How well do first-principles methods describe SmVO4 (I41/amd)?

Lattice constant a
- calculated, PBE+U: 7.353 Å
- expt.: 7.249 Å (wakefieldite (tetragonal), powder XRD Rietveld)

Volume
- calculated, PBE+U: 14.51 Å³/atom
- calculated, GGA-PBE: 14.36 Å³/atom
- calculated, r²SCAN: 14.06 Å³/atom
- calculated, HSE: 13.99 Å³/atom
- expt.: 13.89 Å³/atom (diffraction)

Thermal expansion at 300 K
- calculated, a learned potential, quasi-harmonic to first order, on a structure that the potential relaxed and DFT didn't: 3 10⁻⁶/K
- expt.: 5.77 10⁻⁶/K (303 to 1173 K, high-temperature powder XRD)

Highest zone-center phonon (calculated without LO-TO splitting)
- calculated, r²SCAN: 906 cm⁻¹
- expt.: 873 cm⁻¹ (powder, Raman scattering)
- expt.: 877 cm⁻¹ (Raman)

Lattice constant c
- calculated, PBE+U: 6.443 Å
- expt.: 6.384 Å (zircon-type tetragonal, powder XRD)
- expt.: 6.377 Å (wakefieldite (tetragonal), powder XRD Rietveld)

Bulk modulus
- calculated, GGA-PBE: 119 GPa
- calculated, r²SCAN: 134 GPa
- expt.: 129 GPa (powder, high-pressure X-ray diffraction in methanol-ethanol-water)

Static dielectric constant
- calculated, r²SCAN: 10.7
- expt.: 11.7 (polycrystal, 96% dense, microwave dielectric measurement)